Compound, Space group, System, Functional, Calculated E_gap [eV], lab value
Sn2TaSe4Te2, C2/m, -1% biaxial strain in the (001) plane, HSE06+D3(BJ), 0.00, -
ordered Ge0.5Si0.5O2, "Cmmm, no. 65", at 8 gigapascals, HSE06, 5.67, -
HgS3Te3Zn5, "P3m1, no. 156", -, HSE06, 0.20, -
WC-type MoP, -, -, HSE06, 0.00, "band gap = 0 eV (a metal, no gap)"
InPdRhZn, "F-43m, no. 216", -, WC, 0.00, -
Ag2ZnSnS4, Pc, "+1.5% biaxial strain in the (001) plane, other dimensions held", HISS+SOC, 2.40, -
Li2H6PtO6, P-3, "-2.25% biaxial strain in the (0001) plane, other dimensions held", LDA, 2.65, -
AsB4PSb2, "Pmm2, no. 25", at 6 gigapascals, rev-vdW-DF2, 0.17, -
Ga2MgO4, "Cmcm, no. 63", -, HSE06, 4.68, -
Ba2Cl2SiSr, "Immm, no. 71", -, HLE17, 0.32, -
CoNb2Ru3, "R-3m, no. 166", in the Nb2Fe3Co lattice, HSE06, 0.00, -
ordered V2Te0.75Se0.25, "I4mm, no. 107", -, HSEsol, 0.00, -
SiSe2, I-42d, -, MS2, 3.02, SiSe2 (phase not stated): band gap = 2.4 eV
CsRbPb2Br6, Pmn21, -, PBEsol, 2.71, -
CsKAg2O4, C2, -2% biaxial strain in the (001) plane, SCAN+rVV10, 1.56, -
BiBrCaS2, "C2/m, no. 12", (010)-plane biaxial strain: +1%, PBEsol, 2.00, -
AsF5K2O, "I4mm, no. 107", -, HSE06, 5.56, -
HfMoS8Sn2, "C2/m, no. 12", (010)-plane biaxial strain: -0.75%, PBEsol+DMFT, 0.00, -
Ga6MgSc, "P4/mmm, no. 123", -, HSE06, 0.00, -
Ag2CdGeTe4, "I-42m, no. 121", in the Ag2CdSiTe4 lattice, r2SCAN0, 1.37, -
Ba3Sb2O8, R-3m, "+2.4% biaxial strain in the (0001) plane, other dimensions held", r2SCAN, 3.53, -
NiSbSn, "Pmn21, no. 31", -, HSE06, 0.00, -
InGaSe2, P3m1, -, LDA, 0.32, -
CaGeZn, "P63mc, no. 186", at 0.5 gigapascals, PBEsol+D3(BJ), 0.00, -